DFT results

C6H12Se2 [P-1] by LDA => computed lowest direct bandgap 1.831 eV
Pb3MgS4 [No. 123], (001)-plane biaxial strain: +2% by HSE => computed lowest direct bandgap 0.894 eV, hole effective mass mh* harmonically averaged over directions 0.154 m_0, elastic strain energy 8.123 meV atom⁻¹, mean in-plane stress (negative in compression) 2.551 GPa
C8H6Te2 [P21/c], at 1.5 GPa by rVV10 => computed lowest direct bandgap 1.476 eV
Be2Mg3Se2Te3 [No. 160], in the Be2Cd3Se2Te3 lattice by GGA-PBEsol => computed lowest direct bandgap 1.315 eV
C2H10N2OS3W [P21/c] by HSE06+D3 => computed lowest direct bandgap 3.566 eV
Sr2CuO2I [No. 166], (0001)-plane biaxial strain: -1.6% by GW (G0W0 from r2SCAN) => computed lowest direct bandgap 3.821 eV
Cd2PbS3 [No. 139] by HSE => computed lowest direct bandgap 1.482 eV
C3H20N4Se10 [Fmm2] by HSE06+D3 => computed lowest direct bandgap 1.971 eV
Ba2Sr4N3H3 [No. 12], (010) biaxial strain, ε∥ = +1.5%, ε⊥ = 0 by MS-PBEl => computed lowest direct bandgap 2.130 eV
Rb2CaSe2O8 [No. 166], (0001) biaxial strain, ε∥ = -2.25%, ε⊥ = 0 by GGA-PBEsol => computed lowest direct bandgap 3.708 eV
Mg5TeSe4 [Immm], +1% biaxial strain in the (100) plane by HSE => computed lowest direct bandgap 1.555 eV, hole effective mass mh* harmonically averaged over directions 0.417 m_0, elastic strain energy 1.712 meV atom⁻¹, mean in-plane stress (negative in compression) 1.309 GPa
NbRuFeIn [F-43m], +3% biaxial strain in the (001) plane, other dimensions held by HSE => computed lowest direct bandgap 1.304 eV, elastic strain energy 39.50 meV atom⁻¹, mean in-plane stress (negative in compression) 13.10 GPa
LiAgTlAlS4 [No. 82] by HSE => computed lowest direct bandgap 2.299 eV
Pb5CdSn2S8 [No. 8] by LDA => computed lowest direct bandgap 0.636 eV
TiSi3O8 [P2/m], +1% biaxial strain in the (001) plane by GGA-PBEsol => computed lowest direct bandgap 1.186 eV
C2CdN2Se2 [C2/m], at 0.5 GPa by r²SCAN => computed lowest direct bandgap 2.384 eV
Al7PAs2Sb4 [No. 160], under 6 GPa pressure by GW (G0W0 from PBEsol) => computed lowest direct bandgap 1.328 eV
TeO2 [No. 43] by GGA-PBEsol => computed lowest direct bandgap 3.666 eV [measured: TeO2 (alpha-TeO2 (paratellurite), P41212): smallest direct gap 3.79 eV (powder, diffuse reflectance spectroscopy)]
AgAlGeS4 [C2] by HSEsol => computed lowest direct bandgap 2.645 eV
LiCoSi2O6 [R3] by vdW-DF2 => computed lowest direct bandgap 1.978 eV
Ga2SeSTe [No. 9] by B1WC => computed lowest direct bandgap 2.844 eV, median optical transition energy 5.966 eV
Mg4ZnSeTe4 [No. 8], (001) biaxial strain, ε∥ = +2.25%, ε⊥ = 0 by HSE => computed lowest direct bandgap 2.695 eV, elastic strain energy 8.694 meV atom⁻¹, mean in-plane stress (negative in compression) 1.895 GPa
C14H16N2O6 [No. 2], under 4 GPa pressure by DD-r2SCANH => computed lowest direct bandgap 3.028 eV
LiAlSe2 [No. 122] by DD-RSH-CAM => computed lowest direct bandgap 4.572 eV [measured: LiAlSe2 (Pna21): band gap 3.6 eV (powder, optical band gap)]